Computed values

NaInSe2 (space group R-3m), at 1 GPa
functional: LDA
V/N: 22.7 Å^3/atom
measured: NaInSe2 (R-3m) at ambient pressure: volume 23.79 Å³/atom (diffraction)

Al$_3$Cu (space group Cmmm, No. 65)
functional: EAM (force field)
V/N: 15.5 Å^3/atom

Mo$_3$Ta (space group P4/mmm, No. 123)
functional: PBE
V/N: 16.3 Å^3/atom

B2 YZn (space group Pm-3m)
functional: PBEsol
V/N: 21.8 Å^3/atom
measured: volume 22.90 Å³/atom (diffraction)

α-Sn (space group Fd$\bar{3}$m, No. 227)
functional: PBE
V/N: 37.3 Å^3/atom
measured: volume 34.19 Å³/atom (diffraction)

NbTa$_2$B$_6$ (space group R$\bar{3}$m, No. 166)
functional: rSCAN
V/N: 9.2 Å^3/atom

SnGaSrH (space group P3m1, No. 156)
functional: r²SCAN
V/N: 22.1 Å^3/atom
measured: volume 22.59 Å³/atom (diffraction)

rock-salt SrS (space group Fm$\bar{3}$m, No. 225), at 8 GPa
functional: r²SCAN
V/N: 24.6 Å^3/atom
measured: SrS (Fm-3m) at ambient pressure: volume 27.14 Å³/atom (diffraction)

Ge$_2$SiC (space group P$\bar{4}$m2, No. 115), -1% uniaxial strain parallel to [001]
functional: PET-MAD-S 1.6 (machine-learned potential)
V/N: 16.3 Å^3/atom

α-Ti (space group P63/mmc), at 15 GPa
functional: PET-OMAD-S (machine-learned potential)
V/N: 14.9 Å^3/atom
measured: Ti (P63/mmc) at ambient pressure: volume 17.64 Å³/atom (diffraction)

B2 RuAl (space group Pm-3m)
functional: r²SCAN
V/N: 13.4 Å^3/atom
measured: volume 13.39 Å³/atom (diffraction)

3C-SiC, at 20 GPa
functional: Tersoff (force field)
V/N: 9.6 Å^3/atom
measured: SiC (F-43m) at ambient pressure: volume 10.35 Å³/atom (diffraction)

TiZrSi (space group R3m, No. 160)
functional: PBE
V/N: 19.7 Å^3/atom

MgGeN$_2$ (space group P3m1, No. 156), (0001) biaxial strain, ε = +0.75%
functional: SevenNet-l3i5 (machine-learned potential)
V/N: 12.4 Å^3/atom

CuAgIrAl (space group P3m1, No. 156)
functional: PBEsol
V/N: 14.2 Å^3/atom

CuAgIrRu (space group P3m1, No. 156)
functional: optB86b-vdW
V/N: 14.3 Å^3/atom

In$_2$ScYN$_4$ (space group P4mm, No. 99)
functional: PET-OMat-S+D3(BJ) (machine-learned potential)
V/N: 12.8 Å^3/atom

L12 Ir$_3$Zr
functional: PW91
V/N: 15.8 Å^3/atom
measured: volume 15.33 Å³/atom (diffraction)

TiSi2C3 (space group I-4m2)
functional: PBEsol
V/N: 11.2 Å^3/atom

Zn$_2$MgO$_3$ (space group I$\bar{4}$m2, No. 119), (100) biaxial strain, ε = +2%
functional: LDA
V/N: 11.8 Å^3/atom

Al$_2$InP$_2$As (space group I$\bar{4}$m2, No. 119)
functional: GFN1-xTB (tight binding)
V/N: 22.9 Å^3/atom

MoRuCo2 (space group P4/mmm)
functional: PBE
V/N: 12.5 Å^3/atom

ordered Ta$_{0.75}$Nb$_{0.25}$P (space group C2, No. 5)
functional: PBE
V/N: 15.9 Å^3/atom

rock-salt SnS
functional: PET-OMat-S (machine-learned potential)
V/N: 25.0 Å^3/atom
measured: volume 24.39 Å³/atom (diffraction)